Computed values

- Ag₃PTe₄ (Pmn2₁): GAM (remark: doubtful: it includes the strain energy of another functional's geometry) formation energy 0.06 eV per atom
- ordered Sn₀.₂₅Ge₀.₅Si₀.₂₅Te₁.₂₅S₀.₇₅ (P1): r²SCAN formation energy -0.22 eV per atom
- SnAuAs (C2): r²SCAN formation energy -0.10 eV per atom
- ordered Ga₀.₇₅Al₀.₂₅P₀.₇₅Sb₀.₂₅ (R3m): DFT-LDA (remark: doubtful: it includes the strain energy of another functional's geometry) formation energy -0.32 eV per atom
- AlNi₃La₂Ge₄ (P4̄m2): HSE formation energy -0.76 eV per atom
- ZnTi₃N (P6₃/mmc): DFT-LDA (remark: doubtful: it includes the strain energy of another functional's geometry) formation energy -1.04 eV per atom
- CoNdAsO (P4/nmm): GGA-PBEsol formation energy -1.84 eV per atom
- Bi₂CaO₆ (P3̄1m): DFT-LDA formation energy -1.57 eV per atom
- Sn₂Mg₂Ba (P4/nmm): BEEF-vdW (remark: doubtful: it includes the strain energy of another functional's geometry) formation energy -0.47 eV per atom
- La2PtSe (R-3m): BEEF-vdW (remark: doubtful: it includes the strain energy of another functional's geometry) formation energy -1.54 eV per atom
- Sr4Zn4BiAs3F4 (I4mm): GGA-PBEsol formation energy -1.84 eV per atom
- AlBiTe₃ (P2₁/m): DFT-LDA (remark: doubtful: it includes the strain energy of another functional's geometry) formation energy -0.19 eV per atom
- ordered LuAl₀.₇₅Ga₀.₂₅C (Cm): HSE formation energy -0.50 eV per atom
- MgZnSe2 (Cm): DFT-LDA (remark: doubtful: it includes the strain energy of another functional's geometry) formation energy -0.93 eV per atom
- ordered Cu₂ZnSnSe₀.₅S₁.₅Te₂ (Cm): r²SCAN formation energy -0.37 eV per atom
- CuNiSr₂P₂ (P6̄m2): HSE (remark: doubtful: it includes the strain energy of another functional's geometry) formation energy -0.91 eV per atom
- L10 CuAu (P4/mmm): r²SCAN formation energy -0.05 eV per atom; vs experimental value: formation enthalpy = -18 kJ/mol (at 320 K, by liquid tin solution calorimetry)
- ordered Rb₃.₅K₀.₅HClBr₂ (Cm): r²SCAN formation energy -1.64 eV per atom
- Nb₂CuLiSe₆ (R3): OFR2 (remark: doubtful: it includes the strain energy of another functional's geometry) formation energy -0.71 eV per atom
- double perovskite CaHe₂ZrF₆: PET-MAD-S 1.6+D3(BJ) (machine-learned potential) formation energy -3.24 eV per atom
- BiTi₃ (I4/mcm): r²SCAN formation energy -0.14 eV per atom
- RhAg₂Sc₃Ge₃ (Amm2): r²SCAN formation energy -0.74 eV per atom
- Sc₃Y₃SiSe₃S₂ (P1): GGA-PBEsol formation energy -1.75 eV per atom
- Sn₂NiMg (Cmmm): DFT-LDA (remark: doubtful: it includes the strain energy of another functional's geometry) formation energy -0.20 eV per atom
- Al₄Rh₃ (R3̄m): r2SCAN+D3(BJ)-ATM formation energy -0.98 eV per atom
- Pt₂Ni₃Co₃Fe₆ (Amm2): GGA-PBEsol formation energy 0.01 eV per atom
- AlGa₂AsTe₃ (Cm): GGA-PBEsol formation energy -0.31 eV per atom
- TcP₃ (Pnma): HSE (remark: doubtful: it includes the strain energy of another functional's geometry) formation energy -0.61 eV per atom
- SnRhU (P6̄2m): DFT-LDA (remark: doubtful: it includes the strain energy of another functional's geometry) formation energy -0.31 eV per atom
- ordered Cu₅Hg₂Al₀.₅Ga₀.₅ (Cmmm): WC (remark: doubtful: it includes the strain energy of another functional's geometry) formation energy -0.10 eV per atom
- YCuIn (P-62m): r2SCAN+D3(BJ)-ATM formation energy -0.52 eV per atom
- Pb₂U (Cmmm): GGA-PBEsol formation energy 0.26 eV per atom